Simulation summary

VSi2 in I4/mmm, No. 139 by PBEsol => shear modulus 136 GPa, Young's modulus 329 GPa; vs observed: VSi2 (P6222): shear modulus 147.9 GPa (single crystal, Hill average of measured single-crystal elastic constants), Young's modulus 342.6 GPa (single crystal, Hill average of measured single-crystal elastic constants)
Ni10Ge2SbO16 in R-3m, No. 166 by r2SCAN => shear modulus 72 GPa, Young's modulus 192 GPa
Cs2Hf7O15 in C2/m, No. 12 by r2SCAN => shear modulus 45 GPa, Young's modulus 120 GPa
La3AgIn2S8 in I-42d, No. 122 by r2SCAN => shear modulus 21 GPa, Young's modulus 56 GPa
Zr3Zn4Al5 in Pmmm by r2SCAN => shear modulus 84 GPa, Young's modulus 200 GPa
Ba2ZrTeO6 in Fm-3m, No. 225 by r2SCAN => shear modulus 77 GPa, Young's modulus 196 GPa
TiNb4MoAlSn in Pmm2, No. 25 by r2SCAN => shear modulus 49 GPa, Young's modulus 133 GPa
Zn4B6O13 in I-43m, No. 217 by PBEsol => shear modulus 91 GPa, Young's modulus 236 GPa
Li4ZnP2 in R3m by r²SCAN+rVV10 => shear modulus 46 GPa, Young's modulus 107 GPa
Ag2ZnSiTe4 in I-4, No. 82 by r2SCAN => shear modulus 17 GPa, Young's modulus 46 GPa
Mn4B6O13 in I-43m, No. 217 by r²SCAN+U => shear modulus 75 GPa, Young's modulus 198 GPa
CaZnGaSi5As2 in P-3m1 by r2SCAN => shear modulus 56 GPa, Young's modulus 135 GPa
ZnSc6N4 in I4/mmm, No. 139 by r2SCAN => shear modulus 107 GPa, Young's modulus 258 GPa
In2SeS2 in P-3m1, No. 164 by r²SCAN+rVV10 => shear modulus 22 GPa, Young's modulus 56 GPa
K2Ge2O3 in I213, No. 199 by r2SCAN => shear modulus 21 GPa, Young's modulus 52 GPa
Sc2AsSe in P4/mmm, No. 123 by r2SCAN => shear modulus 61 GPa, Young's modulus 149 GPa
Zn3Mn4GeN8 in R3m, No. 160 by r2SCAN => shear modulus 61 GPa, Young's modulus 162 GPa
Ge3Te2 in P-3m1, No. 164 by r²SCAN+rVV10 => shear modulus 23 GPa, Young's modulus 59 GPa
Sc6Ti2O13 in Cm, No. 8 by r2SCAN => shear modulus 63.7 GPa, Young's modulus 169 GPa
MoRuSi in Pnma, No. 62 by r2SCAN => shear modulus 85 GPa, Young's modulus 230 GPa
Rb6ZnTl6Sn6 in R-3 by r2SCAN => shear modulus 8 GPa, Young's modulus 20 GPa
ZnGaSbTe in R3m, No. 160 by r²SCAN+rVV10 => shear modulus 30 GPa, Young's modulus 76 GPa
Re3CN in R3m by r2SCAN => shear modulus 242 GPa, Young's modulus 607 GPa
Hf4N5 in I4/m, No. 87 by r2SCAN => shear modulus 150 GPa, Young's modulus 369 GPa
Ni3Sb in Pm-3m by r2SCAN => shear modulus 71.4 GPa, Young's modulus 190 GPa
stannite-type Cu2HgGeS4 by r2SCAN => shear modulus 29 GPa, Young's modulus 77 GPa
ZrTiRu2Te2 in P-4m2, No. 115 by r2SCAN => shear modulus 63 GPa, Young's modulus 165 GPa
In7As5S3 in R3m, No. 160 by r2SCAN => shear modulus 24 GPa, Young's modulus 61 GPa
Cs5SnBiP2 in P21/c, No. 14 by r²SCAN+rVV10 => shear modulus 10 GPa, Young's modulus 24 GPa
Sr2RhMoO6 in I4/m, No. 87 by r²SCAN+U => shear modulus 72 GPa, Young's modulus 190 GPa
PbThTe3 in Fddd, No. 70 by r2SCAN => shear modulus 12 GPa, Young's modulus 30 GPa
Cu3Ge2 in Pnma, No. 62 by r2SCAN => shear modulus 38 GPa, Young's modulus 103 GPa